First-principles data

| formula | space group | case | method | volume per atom [Å³/atom] | experiment |
|---|---|---|---|---|---|
| 6H-ZnS | No. 186 | uniaxially strained by +1.5% along [11-20] | r2SCAN | 19.7 | unstrained ZnS (8-layer polytype, P63mc): volume = 19.71 Å³/atom (diffraction) |
| monoclinic InSH | No. 6 | uniaxially strained by -2% along [001] | HSE06+D3 | 22.4 | - |
| orthorhombic TiIr2 | No. 62 | - | OFR2 | 14.4 | - |
| monoclinic Mg2SnCdSe4 | No. 12 | (010)-plane biaxial strain: +0.75% | HSE06 | 23.0 | - |